DFT results

Fe5Pt4Mn (P4/mmm)
functional: hybrid DFT (HSE06)
net spin moment: 2.19 μ_B/atom

SnNi2AuIn2 (Cmmm)
functional: DFT (PBEsol)
R(589 nm): 52.92 %
refractive index at 589 nm: 2.795
extinction coefficient at 589 nm: 3.057
refractive index at 193 nm: 1.051
extinction coefficient at 193 nm: 2.013

TaCo4Al3 (P4/mmm)
functional: DFT (PBEsol)
cell volume per atom: 11.8 Å^3/atom

WPt4 (I4/m, tetragonal)
functional: EAM (force field)
cell volume per atom: 15.7 Å^3/atom

TaNb2SiC4 (P3m1), P3m1 order with 40% unlike pairs
functional: PBEsol+DMFT
max. long-lived d moment (PM state): 0.110 μB
maximum short-time (τ = 0) d-shell moment: 1.645 μB
quasiparticle mass enhancement factor m*/m_b: 1.051

C4H10N4Se2 (P-1), at 4 GPa
functional: rev-vdW-DF2
reciprocal of the direction-averaged inverse hole effective mass: 1.454 m₀

LaIrH6 (R-3m, rhombohedral)
functional: PET-OMat-S (machine-learned potential)
heat of formation: -0.54 eV atom⁻¹

LaPtAu2 (C2/c), +2.4% uniaxial strain along [100], other dimensions held
functional: DFT (PBEsol)
near-Fermi-level density of states (DOS, window half-width ≈ 0.2 eV): 0.441 states/eV per atom
ΔE vs. the undeformed cell: 5.348 meV/atom
uniaxial stress (tension positive): 3.344 GPa

zinc-blende CdTe (F-43m)
functional: DFT (r2SCAN)
cell volume per atom: 35.3 Å^3/atom
observed: volume 34.01 Å³/atom (diffraction)

In4AuSb5 (R-3m, rhombohedral)
functional: hybrid DFT (HSE06)
theoretical energy band gap: 0.00 eV

Al4B3P3As4 (R3m, rhombohedral), -0.75% uniaxial strain along [0001]
functional: DFT (r2SCAN)
theoretical minimum direct energy gap: 0.782 eV

NbTaGe (I4/mmm, tetragonal)
functional: MS2
remark: doubtful: it includes the strain energy of another functional's geometry
heat of formation: -0.39 eV atom⁻¹